Compound  Space group  Case  Method  Remark  Result  experiment
Al₃InP₄  P-43m  +0.5% uniaxial strain along [001]  DFT (PBEsol)  -  theoretical density 3.068 g/cm³; ⟨d_NN⟩ 2.398 Å; smallest first-neighbour distance of aluminum 2.381 Å; largest Al–ligand distance in the first coordination shell 2.381 Å; average lateral strain -0.173 %  -
Ta₃MnS₆  P6₃/mcm  -  DFT-LDA  -  theoretical density 8.433 g/cm³; ⟨d_NN⟩ 2.315 Å; length of lattice vector a 5.611 Å; lattice constant c 11.41 Å; mean Mn-site bond distance (CN = 6) 2.260 Å  -
mackinawite (iron monosulfide)  P4/nmm  -  rVV10  -  theoretical density 4.456 g/cm³; ⟨d_NN⟩ 2.183 Å; length of lattice vector a 3.614 Å; lattice constant c 5.017 Å; mean S-site bond distance (CN = 4) 2.183 Å  density 4.3 g/cm³ (mackinawite, natural mineral, minor Ni, calculated from X-ray cell), a = 3.68, c = 5.04 Å (mackinawite)
rocksalt barium monotelluride  -  +3.6% uniaxial strain along [001]  DFT (PBEsol)  -  theoretical density 5.098 g/cm³; ⟨d_NN⟩ 3.462 Å; smallest first-neighbour distance of tellurium 3.462 Å; largest Te–ligand distance in the first coordination shell 3.600 Å; average lateral strain -0.360 %  unstrained BaTe (Fm-3m): density 5.13 g/cm³ (298 K)
NaFeSn  P63/mmc  -  DFT (PBE)  not the ground state  theoretical density 5.597 g/cm³; ⟨d_NN⟩ 2.826 Å; length of lattice vector a 4.840 Å; lattice constant c 5.778 Å; mean Fe-site bond distance (CN = 3) 2.794 Å  -
Sn₅Ge₃  P-43m  +1.2% biaxial strain in the (001) plane  DFT (PBEsol)  -  theoretical density 5.524 g/cm³; ⟨d_NN⟩ 2.692 Å; smallest first-neighbour distance of tin 2.678 Å; largest Sn–ligand distance in the first coordination shell 2.790 Å; lattice strain Δd/d_0 of the (001) planes -1.150 %  -
Cs₂MoLiF₆  Fm-3m  -  DFT (PBE)  -  theoretical density 4.726 g/cm³; ⟨d_NN⟩ 2.316 Å; length of lattice vector a 8.787 Å; mean Li-site bond distance (CN = 6) 2.301 Å  -
SrZrN₂  R-3m  -  DFT-LDA  -  theoretical density 6.136 g/cm³; ⟨d_NN⟩ 2.337 Å; length of lattice vector a 3.328 Å; lattice constant c 17.51 Å; mean Zr-site bond distance (CN = 6) 2.251 Å  a = 3.373, c = 17.676 Å (powder X-ray diffraction)
pyrite-type palladium diselenide  -  +3% biaxial strain in the (010) plane  r2SCAN+rVV10  -  theoretical density 7.155 g/cm³; ⟨d_NN⟩ 2.443 Å; smallest first-neighbour distance of selenium 2.397 Å; largest Se–ligand distance in the first coordination shell 2.682 Å; lattice strain Δd/d_0 of the (010) planes -3.495 %  unstrained PdSe2 (distorted pyrite-type orthorhombic, Pbca): density 6.77 g/cm³
half-Heusler MgPtSb  F-43m  -  DFT (PBEsol)  -  theoretical density 9.184 g/cm³; ⟨d_NN⟩ 2.716 Å; length of lattice vector a 6.272 Å; mean Mg-site bond distance (CN = 4) 2.716 Å  a = 6.263 Å (filled zincblende type)
GeBi2Sb2S7  P-3m1  -  rev-vdW-DF2  -  theoretical density 5.450 g/cm³; ⟨d_NN⟩ 2.733 Å; length of lattice vector a 3.951 Å; lattice constant c 21.61 Å; mean first-shell distance at the S site 2.809 Å  -
MnFe2PtNi8  Pmmm  -  DFT-LDA  -  theoretical density 10.67 g/cm³; ⟨d_NN⟩ 2.437 Å; length of lattice vector a 3.508 Å; b lattice parameter 3.515 Å; lattice constant c 10.49 Å; mean Pt-site bond distance (CN = 12) 2.527 Å  -
PbAl2ZrO6  R32  -  DFT (PBEsol)  -  theoretical density 7.148 g/cm³; ⟨d_NN⟩ 1.971 Å; length of lattice vector a 5.294 Å; lattice constant c 12.87 Å; mean Al-site bond distance (CN = 6) 1.920 Å  -
ScY  R-3m  -  DFT (PBE)  -  theoretical density 3.926 g/cm³; ⟨d_NN⟩ 3.402 Å; length of lattice vector a 3.440 Å; lattice constant c 16.57 Å; mean Sc-site bond distance (CN = 12) 3.421 Å  -
HfSnS₄  I2₁2₁2₁  -  DFT (r2SCAN)  -  theoretical density 4.800 g/cm³; ⟨d_NN⟩ 2.486 Å; length of lattice vector a 7.115 Å; b lattice parameter 7.130 Å; lattice constant c 23.21 Å  -
Rh₂Cu₃Al₃  P-6m2  -  DFT (PBE)  -  theoretical density 6.776 g/cm³; ⟨d_NN⟩ 2.458 Å; length of lattice vector a 4.202 Å; lattice constant c 7.652 Å; mean Rh-site bond distance (CN = 11) 2.621 Å  -
NbSi₂C₃  P3m1  -  DFT (PBEsol)  -  theoretical density 4.432 g/cm³; ⟨d_NN⟩ 1.929 Å; length of lattice vector a 3.156 Å; lattice constant c 16.08 Å; mean Nb-site bond distance (CN = 4) 2.065 Å  -
ZrCuHg2  F-43m  +1% biaxial strain in the (001) plane  DFT (r2SCAN)  -  theoretical density 12.29 g/cm³; ⟨d_NN⟩ 2.901 Å; smallest first-neighbour distance of zirconium 2.901 Å; largest Zr–ligand distance in the first coordination shell 2.901 Å; lattice strain Δd/d_0 of the (001) planes -1.757 %  -
WMo3Se8  P-6m2  -  rVV10  -  theoretical density 7.153 g/cm³; ⟨d_NN⟩ 2.570 Å; length of lattice vector a 3.355 Å; lattice constant c 26.27 Å; mean Se-site bond distance (CN = 3) 2.570 Å  -
HfNbSi4  Amm2  -  DFT (PBE)  -  theoretical density 6.752 g/cm³; ⟨d_NN⟩ 2.550 Å; length of lattice vector a 3.631 Å; b lattice parameter 3.624 Å; lattice constant c 14.35 Å; mean Nb-site bond distance (CN = 10) 2.729 Å  -
InGa₂Al₂N₅  Cm  -  DFT (r2SCAN)  -  theoretical density 5.358 g/cm³; ⟨d_NN⟩ 1.921 Å; length of lattice vector a 10.69 Å; b lattice parameter 3.204 Å; lattice constant c 7.878 Å; interaxial angle β in the conventional cell 119.6 °  -
rocksalt barium monosulfide  -  -  DFT (r2SCAN)  -  theoretical density 4.190 g/cm³; ⟨d_NN⟩ 3.226 Å; length of lattice vector a 6.451 Å; mean S-site bond distance (CN = 6) 3.226 Å  density 4.25 g/cm³, a = 6.386 Å (powder, XRD)
Ta₃NbS₁₀  Pmm2  -  DFT (r2SCAN)  -  theoretical density 5.017 g/cm³; ⟨d_NN⟩ 2.347 Å; length of lattice vector a 4.680 Å; b lattice parameter 8.937 Å; lattice constant c 7.568 Å; mean first-shell distance at the S site 2.422 Å  -
cubic perovskite caesium calcium chloride  Pm-3m  -  DFT (PBE)  -  theoretical density 2.847 g/cm³; ⟨d_NN⟩ 2.957 Å; length of lattice vector a 5.462 Å; mean Ca-site bond distance (CN = 6) 2.731 Å  density 2.9 g/cm³, a = 5.399 Å (cubic perovskite, 260 K, neutron powder diffraction)